DFT results

Q: What does HSEsol give for tetragonal CoSb$_{2}$O$_{6}$ (cobalt(II) antimonate) in No. 136?
A: The formation energy is -1.6 eV per atom.

Q: What does PBEsol+U give for rock-salt cobaltous oxide in No. 225 (remark: on the crystal relaxed again in that, with a U of 3.32 eV on Co)?
A: The electronic permittivity is 6.57.
Experimentally, CoO (Fm-3m) has an electronic permittivity of 5.3 (295 K).

Task: estimate the r²SCAN0 result for BaMn2P2 in I4/mmm (remark: in its own antiferromagnetic order).
Answer: magnetic moment 0.0 μB per atom

Q: What does PBE+U give for Td-tungsten(IV) telluride?
A: The highest phonon at Γ with LO-TO splitting is 165 cm⁻¹.

Task: estimate the RPBE result for KY(TeO3)2 in Pnma.
Answer: lattice constant a 14.383 Å, lattice constant b 6.110 Å and lattice constant c 9.273 Å
When it is measured, a = 13.563, b = 5.991, c = 8.56 Å (298 K, diffraction, on the paper's own axes).

Q: What does revTPSS give for double perovskite Cs2NaFeCl6 in Fm-3m?
A: The calculated least direct gap is 1.14 eV.
In the lab, it shows an optical gap of 2.48 eV (at 90 K, by optical absorption, on a single crystal).

Task: estimate the LDA result for trirutile cobalt(II) tantalate.
Answer: formation energy -2.6 eV per atom

Q: What does optB88-vdW give for cubic BaIrO$_{3}$ (barium iridium trioxide) in No. 221?
A: The lattice constant a is 4.053 Å.
Experiment gives BaIrO3 (Pm-3m) a = 4.101 Å (diffraction).

Task: estimate the PET-OMat (a learned potential that was trained on PBE), at its own relaxed structure and not DFT's result for CaB4O7 in P21/c.
Answer: formation energy -2.6 eV per atom
When it is measured, the formation enthalpy is -3488 kJ/mol (298 K).

Task: estimate the B3LYP result for L12 LaPd3 in Pm-3m.
Answer: volume 20 Å³ per atom
As measured, it has a volume of 18.98 Å³/atom (diffraction).

Q: What does PBE+D3 give for beta-AuTi$_{3}$?
A: The lattice constant a is 5.031 Å.
Experiment gives it a = 5.096 Å (A15, X-ray diffraction).

Task: estimate the MS2 result for hexagonal tungsten monocarbide in No. 187.
Answer: bulk modulus 413 GPa
In experiments on WC (P-6m2), the bulk modulus is 384 GPa (multi-anvil XRD equation of state).

Q: What does DD-r²SCANH with spin-orbit coupling give for fluorite-type strontium difluoride (at the r2SCAN geometry)?
A: The calculated band gap is 12.4 eV.

Q: What does revPBE give for h-yttrium manganate in No. 185?
A: The magnetic moment is 0.3 μB per atom.
Experiment gives YMnO3 (hexagonal, P63cm) a saturation moment per atom of 0.04 μB (in a saturating field, average per Mn over oxygen-deficient strained film on Al2O3 with coexisting ferromagnetic and antiferromagnetic regions, SQUID magnetometry).

Task: estimate the PBE+U result for CdI2-type manganous iodide.
Answer: lattice constant a 4.224 Å and lattice constant c 7.816 Å
Measurements on it find a = 4.15 Å (CdI2 type).

Task: estimate the optB86b-vdW result for delta-molybdenum mononitride in No. 186.
Answer: spin moment of Mo 0.00 μB

Q: What does rev-vdW-DF2 give for rhombohedral NiCO$_{3}$ (nickelous carbonate) in No. 167?
A: The volume is 9 Å³ per atom.
Measurements on it find a volume of 8.98 Å³/atom (diffraction).

Q: What does LAK give for BiSeI in Pnma?
A: The formation energy is -0.4 eV per atom.
Measurements on it find a formation enthalpy of -102.4 kJ/mol (powder, 298 K, EMF with an ionic-liquid electrolyte).

Q: What does OFR2 give for hcp Tc in P63/mmc?
A: The elastic constant C33 is 581 GPa, the elastic constant C44 is 126 GPa and the elastic constant C66 is 133 GPa.

Task: estimate the PBEsol result for C49 zirconium disilicide.
Answer: formation energy -0.8 eV per atom
Measurements on it find a formation enthalpy of -162 kJ/mol, or -0.559 eV/atom.

Q: What does PBE give for jamesonite (FePb$_{4}$Sb$_{6}$S$_{14}$)?
A: The volume is 25 Å³ per atom.
When FePb4Sb6S14 (P21/c) is measured, the volume is 23.81 Å³/atom (diffraction).

Task: estimate the revPBE+D3 result for YAG (Y3Al5O12) in Ia-3d.
Answer: calculated least direct gap 4.67 eV
As measured, Y3Al5O12 (Ia-3d) has an optical gap of 6.9 eV (295 K, host exciton peak).

Task: estimate the r²SCAN+D4 result for Mo in Im-3m.
Answer: longitudinal speed of sound 6.63 km/s, transverse speed of sound 3.55 km/s and Debye temperature 471 K
Experimentally, it has a longitudinal speed of sound of 6.29 km/s (293 K), a transverse speed of sound of 3350 m/s (bcc) and a Debye temperature of 450 K (bcc).

Q: What does PBE+D3 give for monoclinic YbKSiS$_{4}$ in No. 4?
A: The magnetic moment is 0.1 μB per atom.